First-principles data

Q: What does vdW-DF2 give for monoclinic MgZnCd₅Te₇ (Cm)?
A: The electron effective mass is 0.04 electron masses.

Q: What does HSE06 hybrid DFT give for rhombohedral thallium antimony ditelluride (R3m)?
A: The volume is 34.5 Å³ per atom.
Measurements on TlSbTe2 (R-3m) find a volume of 32.93 Å³/atom (diffraction).

Q: What does HISS give for rhombohedral CGe₂Si₂ (R3m)?
A: The calculated band gap is 0.00 eV.

Q: What does PBEsol+U give for tetragonal Sr₂CuInO₃S (P4/nmm)?
A: The calculated smallest direct gap is 1.224 eV.
As measured, it has a band gap of 2.29 eV (powder, diffuse reflectance).

Q: What does DFT (PBEsol) give for NbAl (P21/m)?
A: The bulk modulus is 152 GPa.

Q: What does HSE03 give for rhombohedral CrAlH₆ (R3̄)?
A: The volume is 8.5 Å³ per atom.

Task: estimate the HSE06 hybrid DFT result for tetragonal MgScGe₂ (P4/mmm).
Answer: bulk modulus 75 GPa

Task: estimate the r2SCAN meta-GGA result for MoP (P-6m2) (+0.5% biaxial strain in the (0001) plane).
Answer: volume 14.5 Å³ per atom
As measured, unstrained MoP (P-6m2) has a volume of 14.35 Å³/atom (diffraction).

Task: estimate the r2SCAN meta-GGA result for Ca2YS3 (P-3m1) (-1.5% uniaxial strain along [0001]) (remark: without LO-TO splitting).
Answer: highest zone-center phonon 311 cm⁻¹

Task: estimate the r2SCAN meta-GGA result for rhombohedral Ba₆MoWO₁₂ (R3̄).
Answer: formation energy -2.81 eV per atom

Task: estimate the r2SCAN meta-GGA result for cubic TiRuCoGa (F4̄3m).
Answer: volume 13.0 Å³ per atom

Task: estimate the HISS result for monoclinic In₄AlGaN₆ (Pm).
Answer: electron effective mass 0.18 electron masses

Task: estimate the r2SCAN meta-GGA result for rhombohedral Hf₂CrMn₃ (R3̄m) (+0.75% uniaxial deformation along [11̄00]) (remark: doubtful).
Answer: lowest optical phonon at the zone centre (negative if imaginary) 136.7 cm⁻¹

Q: What does PET-OMat-S (machine-learned potential) give for orthorhombic BaTl₂Se₄ (Cccm)?
A: The volume is 34.0 Å³ per atom.

Task: estimate the PET-MAD-S 1.6 (machine-learned potential) result for WTiC (P-3m1).
Answer: lowest optical phonon at the zone centre (negative if imaginary) 55.89 cm⁻¹

Q: What does BEEF-vdW give for monoclinic Mg₂ScWO₆ (C2/m)?
A: The volume is 11.4 Å³ per atom.